Computed values

1. triclinic V6Au11O26 (No. 2): r²SCAN+U bulk modulus B_0 54 GPa
2. MnP-type platinum monosilicide: r2SCAN meta-GGA bulk modulus B_0 188 GPa
3. orthorhombic Ca3Sb2O (No. 63): r²SCAN+rVV10 bulk modulus B_0 49 GPa
4. hexagonal Sc4SiN3 (No. 194): r2SCAN meta-GGA bulk modulus B_0 165 GPa
5. scheelite-type yttrium vanadate: r2SCAN meta-GGA bulk modulus B_0 155 GPa; vs experiment: bulk modulus = 138 GPa (powder, high-pressure XRD)
6. double perovskite IrLa2NaO6: r2SCAN meta-GGA bulk modulus B_0 114 GPa
7. rhombohedral Ru3MoY2 (No. 166): r²SCAN+rVV10 bulk modulus B_0 170 GPa
8. triclinic Ba6YMnB6O18 (No. 2): r²SCAN+U bulk modulus B_0 85 GPa
9. LiPr2OsO6 (P21/c): r2SCAN meta-GGA bulk modulus B_0 117 GPa
10. In5Sn2Bi5 (C2/m): r²SCAN+rVV10 bulk modulus B_0 46 GPa
11. orthorhombic Sn3Ti7H2 (No. 65): r2SCAN meta-GGA bulk modulus B_0 114 GPa
12. VB3 (C2/m): r2SCAN meta-GGA bulk modulus B_0 275 GPa
13. hexagonal sodium chromium oxide (No. 194): r²SCAN+U bulk modulus B_0 135 GPa
14. orthorhombic Na2AsTe2 (No. 19): r²SCAN+rVV10 bulk modulus B_0 21 GPa
15. LiBC4N4 (P-43m): r2SCAN meta-GGA bulk modulus B_0 30 GPa
16. K2Ga3 (I4/mmm): r²SCAN+rVV10 bulk modulus B_0 28 GPa